DFT results

Calculations on silicon hexaboride [Pm-3m] with vdW-DF3-opt2 yield a cell parameter a of 4.125 angstrom. Experiment gives it a = 4.13 Å (diffraction).

With BEEF-vdW, we obtain for iron(II) pyroborate [P-1] a cell parameter a of 3.356 angstrom, a cell parameter along the b axis of 6.154 angstrom, a cell length c of 9.461 angstrom, a lattice angle α of 103.89 deg, an angle between the a and c axes of 91.48 deg and a lattice angle γ of 91.88 deg. When it is measured, a = 3.239, b = 6.168, c = 9.387 Å (single crystal, single-crystal X-ray diffraction, on the paper's own axes).

Calculations on Sr3Cr2O8 [R-3m] with r2SCAN+D4 yield a cell parameter a of 5.547 angstrom and a cell length c of 20.134 angstrom. In the lab, it shows a = 5.562, c = 20.221 Å (diffraction).

Calculations on orthorhombic perovskite lanthanum indium oxide with DFT-r2SCAN yield a cell parameter a of 5.949 angstrom, a cell parameter along the b axis of 8.250 angstrom and a cell length c of 5.733 angstrom. Measurements on it find a = 5.941, b = 8.219, c = 5.725 Å (orthorhombic perovskite, single crystal, Pnma setting, on the paper's own axes).

With vdW-DF2, we obtain for scandium(III) fluoride [Pm-3m] a cell parameter a of 4.094 angstrom. In experiments on it, a = 4.011 Å (cubic ReO3-type, synchrotron X-ray powder diffraction).

Calculations on fcc iridium [Fm-3m] with vdW-DF-cx yield a cell parameter a of 3.838 angstrom. When it is measured, a = 3.839 Å (293 K).

With vdW-DF3-opt2, we obtain for Cs2Sb [Pnma] a cell parameter a of 16.001 angstrom, a cell parameter along the b axis of 6.299 angstrom and a cell length c of 11.105 angstrom. In the lab, Cs2Sb (Pnma) shows a = 15.985, b = 6.319, c = 10.995 Å (diffraction, on the paper's own axes).

Calculations on Ba2YInTe5 [Cmc21] with DFT (LDA) yield a cell parameter a of 4.465 angstrom, a cell parameter along the b axis of 19.747 angstrom and a cell length c of 13.778 angstrom. Experiment gives it a = 4.514, b = 20.087, c = 14.093 Å (153 K, X-ray diffraction, on the paper's own axes).

Calculations on GdPd [Cmcm] with BLYP yield a cell parameter a of 3.897 angstrom, a cell parameter along the b axis of 10.975 angstrom and a cell length c of 4.580 angstrom. Measurements on it find a = 3.736, b = 10.55, c = 4.548 Å (diffraction, on the paper's own axes).

With HSE06+D3, we obtain for Ba2ZnV2O8 [P21/c] a cell parameter a of 7.818 angstrom, a cell parameter along the b axis of 16.019 angstrom, a cell length c of 6.120 angstrom and an angle between the a and c axes of 90.43 deg.

Calculations on barium zinc oxysulfide [Cmcm] with DFT-PBEsol yield a cell parameter a of 3.912 angstrom, a cell parameter along the b axis of 12.755 angstrom and a cell length c of 6.050 angstrom. Experimentally, BaZnOS (Cmcm) has a = 3.962, b = 12.854, c = 6.117 Å (240 K, diffraction, on the paper's own axes).

Calculations on ZrIrSn [P-62c] with DFT-HSE06 yield a cell parameter a of 7.327 angstrom and a cell length c of 7.352 angstrom. Measurements on ZrIrSn (P-62c) find a = 7.321, c = 7.322 Å (single crystal, single-crystal X-ray diffraction).

Calculations on Pd2In3 [P-3m1] with DFT (LDA) yield a cell parameter a of 4.486 angstrom and a cell length c of 5.448 angstrom. When it is measured, a = 4.535, c = 5.512 Å (D5_13).

Calculations on SbF3 [Ama2] with DFT-PBE yield a cell parameter a of 7.136 angstrom, a cell parameter along the b axis of 7.840 angstrom and a cell length c of 5.243 angstrom. Experiment gives it a = 7.26, b = 7.46, c = 4.95 Å (single crystal, single-crystal diffraction, on the paper's own axes).

Calculations on Mn3Sn [P63/mmc] with optB86b-vdW yield a cell parameter a of 5.444 angstrom and a cell length c of 4.337 angstrom. Experiment gives it a = 5.676, c = 4.531 Å (Powder XRD of crushed crystals).

With rev-vdW-DF2, we obtain for monoclinic potassium chlorate(V) [P21/m] a cell parameter a of 4.653 angstrom, a cell parameter along the b axis of 5.585 angstrom, a cell length c of 6.946 angstrom and an angle between the a and c axes of 108.51 deg. Experiment gives KClO3 (P21/m) a = 4.657, b = 5.591, c = 7.099 Å (single crystal, single-crystal X-ray diffraction, on the paper's own axes).